Calculated properties

ZnY2GeN4 (space group Pm) by B3PW91 => calculated widest DOS gap near the Fermi level E_F 2.129 eV, calculated HOMO-LUMO energy gap ΔE_HL 2.129 eV
ordered Si0.5Ge0.5 (space group P3m1), Sb dopant on a Ge site (site 1 of 3), 1 out of 12 by LDA => calculated widest DOS gap near the Fermi level E_F 0.308 eV, calculated HOMO-LUMO energy gap ΔE_HL 0.000 eV; vs measured: Si0.5Ge0.5 (alloy, amorphous): optical gap 1.45 eV (film, hydrogenated a-Si,Ge:H, about 50 at.% Ge, glow discharge, Tauc plot)
LaSbO4 (space group C2/c) by LDA => calculated widest DOS gap near the Fermi level E_F 2.324 eV, calculated HOMO-LUMO energy gap ΔE_HL 2.324 eV
GaInS3 (space group P6_1) by PBEsol => calculated widest DOS gap near the Fermi level E_F 2.071 eV, calculated HOMO-LUMO energy gap ΔE_HL 2.071 eV; vs measured: band gap 2.73 eV (imaging spectroscopic ellipsometry)